First-principles data

According to rigid-ion Morse (force field), Al₂CaGe₂O₈ [P3̄, no. 147] has a c44 of 35.89 GPa, a VRH Poisson's ratio of 0.316, a polycrystalline P-wave velocity of 6.748 km/s, a polycrystalline shear wave velocity of 3.499 km/s and a θD from elastic constants of 491.4 K.
According to HSE06+D3(BJ), Bi₂N [R3̄m, no. 166] has a density of states N(E) averaged over approximately EF ± 0.2 eV of 0.417 states/eV per atom.
At the mBJ level, B₃N₂P [I4̄m2, no. 119] shows an electron band mass of 0.49 m₀.
At the HSE06 level, TiPtS2Te2 [P3m1] shows a theoretical band-gap energy of 0.00 eV.
According to MACE-MPA-0 (machine-learned potential), Sn₂HgMgAsP₃ [P1, no. 1] has a bulk modulus B of 61 GPa.
At the BLYP level, AuPtCa₂N [P4/mmm, no. 123] shows a theoretical band-gap energy of 0.00 eV.
According to LDA, AgLuFr₂Br₆ [Fm3̄m, no. 225] has a theoretical band-gap energy of 2.54 eV.
At the r2SCAN level, MoBiN₃ [Cmcm, no. 63] (ε_biax = -2% in the (001) plane) shows a lowest zone-centre optic mode frequency (negative when imaginary) of 18.92 cm-1.
According to r2SCAN, CdP2O6 [P-31m] has a ΔEf of -2.00 eV/atom.
At the r2SCAN level, Mo₆Ta₄TiZr [C2/m, no. 12] (external pressure of 5 GPa) shows a V/N of 16.4 Å3/atom.
At the r2SCAN level, TaNbN2 [P-6] shows a density of states N(E) averaged over approximately EF ± 0.4 eV of 0.147 states/eV per atom.
According to r2SCAN, orthorhombic Zr₃N₄ (remark: without LO-TO splitting) has a maximum zone-center phonon frequency (no LO-TO splitting) of 780 cm-1.
At the r2SCAN level, La₂SbO₂ [I4/mmm, no. 139] shows an a of 4.053 Å, a unit-cell parameter c of 14.03 Å, a theoretical density of 6.218 g cm⁻³, a mean nearest-neighbor separation of 2.628 Å and an average bond length from Sb to its 20 closest atoms of 3.896 Å. As measured, it has a = 4.067, c = 13.705 Å (anti-ThCr2Si2 type tetragonal, powder).
At the PBEsol level, Cu₂Al₃Mo [P4/mmm, no. 123] (remark: without LO-TO splitting) shows a maximum zone-center phonon frequency (no LO-TO splitting) of 310 cm-1.
At the vdW-DF-cx level, AlAuTi [Immm, no. 71] shows a density of states N(E) averaged over approximately EF ± 0.2 eV of 0.876 states/eV per atom.
At the CHGNet 0.3.0 (machine-learned potential) level, Pb2MgSnTe4 [R3m] (-1% biaxial strain in the (11-20) plane) (remark: without LO-TO splitting) shows a maximum zone-center phonon frequency (no LO-TO splitting) of 132 cm-1.